Simulation summary

r²SCAN predicts that Nb6Ti7 (R-3m) (on the lattice of Nb6Mn7) has a mean density of states in a window of roughly ±0.4 eV centred on EF of 0.922 states/eV per atom. PBEsol gives Ir2AgRh3Ni2Al8 (#38) a mean density of states in a window of roughly ±0.4 eV centred on EF of 0.393 states/eV per atom. AM05 gives FeNi7B4 (#35) a mean density of states in a window of roughly ±0.4 eV centred on EF of 0.707 states/eV per atom, a spin polarisation near the Fermi level of -11.01 % and a largest on-site spin moment of 1.617 μ_B. SCAN gives ferberite (FeWO4) (P2/c) a mean density of states in a window of roughly ±0.4 eV centred on EF of 0.405 states/eV per atom, a spin polarisation near the Fermi level of -99.27 % and a largest on-site spin moment of 3.704 μ_B. When FeWO4 (P2/c) is measured, the ordered moment is 4.75 μB (for Fe, at 30 K, by neutron diffraction, on a powder). r²SCAN predicts that La4In5Se13 (Pbam) (on the lattice of La4In5S13) has a mean density of states in a window of roughly ±0.4 eV centred on EF of 0.149 states/eV per atom, a G_VRH of 27.29 GPa, a Hill Young's modulus EH of 75.26 GPa, a Poisson's ratio (Hill) of 0.379, a vL (polycrystal) of 4.521 km s⁻¹ and a transverse acoustic velocity vT in polycrystalline form of 1.996 km s⁻¹. r²SCAN predicts that ordered CoAl0.5In0.5 (#164) (lattice fixed to that of Rh2AlIn) has a mean density of states in a window of roughly ±0.4 eV centred on EF of 0.843 states/eV per atom, a spin polarisation near the Fermi level of -39.93 % and a largest on-site spin moment of 1.175 μ_B. TASK predicts that Pt3Pd2In (Fddd) (-3% biaxial strain in the (001) plane) has a mean density of states in a window of roughly ±0.4 eV centred on EF of 0.750 states/eV per atom. r²SCAN predicts that Ni5AgIn9 (#157) (+2% biaxial strain in (0001), no Poisson relaxation) has a mean density of states in a window of roughly ±0.4 eV centred on EF of 0.314 states/eV per atom and an average in-plane normal stress (+ tensile, − compressive) of 4.125 GPa.